First-principles data

| Compound | Symmetry | Case | Method | Remark | Result | lab value |
|---|---|---|---|---|---|---|
| Ta3Cr | Immm, No. 71 | at the lattice parameters of V3Cr | r2SCAN | - | mean nearest-neighbour distance 2.479 Å; mean distance between the tantalum site and the 14 closest atoms 2.719 Å | - |
| zinc-blende CdTe | F-43m, No. 216 | +1.12% shear, axes [001] and [110] | r2SCAN | doubtful | average high-frequency dielectric constant 7.529; κl,avg (300 K) 6.495 W/(m·K); orientation-averaged phonon thermal conductivity at room temperature for isotopically pure material 6.632 W/(m·K); orientationally averaged refractive index in the long-wavelength limit 2.744 | unstrained CdTe (F-43m): electronic permittivity = 7.1, refractive index = 2.6724 (at 10000 nm, 300 K); unstrained CdTe (zincblende, F-43m): thermal conductivity = 0.0628 W/(cm K) (approximate) |
| YCu4Ga | Cmmm, No. 65 | - | r2SCAN | - | EPC constant λ 0.339; electron mean free path at room temperature 9.451 nm | - |
| Zn2Si2P2SbAs | C2, No. 5 | - | PBEsol | doubtful | average high-frequency dielectric constant 13.12; orientationally averaged refractive index in the long-wavelength limit 3.623 | - |
| CsRbIBr | Imm2, No. 44 | - | r2SCAN | - | static εr 5.2 | - |
| CsBrF6 | R-3m, No. 166 | (11-20) biaxial strain, ε = +2.25% | PBEsol | - | cell volume per atom 19.9 A^3/atom | unstrained CsBrF6 (R-3): volume = 17.48 Å³/atom (diffraction) |
| KTl2InF4 | Pm, No. 6 | - | PBEsol | doubtful: the cell and its end members may not have kept one structure | E_mix (ref. KTl3F4 and KIn3F4, both Pm) -4.148 meV/atom | - |
| Al3BN2As2 | P3m1, No. 156 | - | HISS | - | computed band gap 0.00 eV | - |